## K2CdSnS4 [I-4], at 2 GPa
LDA results
atomic volume: 24.6 Å³ per atom

## SrCd$_{2}$PtPb [I4mm, #107]
GGA-PBEsol results
atomic volume: 25.0 Å³ per atom

## CdHgZn$_{2}$Te$_{2}$Se$_{2}$ [Cm, #8]
HSE06 results
atomic volume: 29.0 Å³ per atom

## NiPd$_{3}$Zn$_{4}$As$_{4}$ [P$\bar{4}$3m, #215]
GGA-PBEsol results
atomic volume: 16.5 Å³ per atom

## TaGaP [P4/nmm, #129]
r²SCAN results
atomic volume: 15.8 Å³ per atom

## BeAg2TiS4 [I-42m], -2% uniaxial strain along [100]
PET-OMat-S (machine-learned potential) results
atomic volume: 20.4 Å³ per atom

## Ta$_{2}$VCu [P4$_{2}$/mmc, #131]
GGA-PBEsol results
atomic volume: 15.2 Å³ per atom

## Ga$_{3}$Al$_{2}$N$_{4}$As [R3m, #160]
GGA-PBEsol results
atomic volume: 13.3 Å³ per atom

## Ta$_{2}$W$_{2}$Nb [I4mm, #107]
HSE06 results
atomic volume: 17.0 Å³ per atom

## Mg$_{6}$IrPd$_{2}$ [P$\bar{3}$m1, #164]
LAK results
atomic volume: 17.5 Å³ per atom

## rock salt titanium(III) nitride
r²SCAN results
atomic volume: 9.5 Å³ per atom
expt.: volume = 9.49 Å³/atom (diffraction)

## WVTiC$_{3}$ [P$\bar{6}$, #174]
r²SCAN results
atomic volume: 10.2 Å³ per atom

## HfTaAg [P4/nmm, #129]
r²SCAN results
atomic volume: 18.8 Å³ per atom

## LaPdGa$_{5}$ [P4/mmm, #123]
GGA-PBEsol results
atomic volume: 19.3 Å³ per atom

## Mg$_{3}$NbIr$_{4}$ [P4/mmm, #123]
SevenNet-0 (machine-learned potential) results
atomic volume: 15.8 Å³ per atom

## Cu$_{3}$GeN [Pm$\bar{3}$m, #221]
r²SCAN results
atomic volume: 12.4 Å³ per atom

## Zn$_{5}$S$_{2}$SeTe$_{2}$ [Cm, #8], +1% biaxial strain in the (001) plane
HSE06 results
atomic volume: 24.2 Å³ per atom

## NbMoN$_{2}$ [Pnnm, #58]
r²SCAN results
atomic volume: 10.4 Å³ per atom

## SrRuCoAs2 [I-4m2]
GGA-PBEsol results
atomic volume: 18.5 Å³ per atom

## Sc2RuNi [Fm-3m]
vdW-DF3-opt1 results
atomic volume: 15.6 Å³ per atom

## HfRuNiSi$_{2}$ [I$\bar{4}$m2, #119]
HSE06 results
atomic volume: 14.2 Å³ per atom

## Sc2Zr2FeRuCo2 [I4mm], +2.4% biaxial strain in the (001) plane
r2SCAN+rVV10 results
atomic volume: 16.2 Å³ per atom

## ScInN$_{2}$ [P$\bar{4}$m2, #115]
PBE0 results
atomic volume: 14.9 Å³ per atom

## TiNbGe$_{2}$As$_{2}$ [P4mm, #99]
GGA-PBEsol results
atomic volume: 16.4 Å³ per atom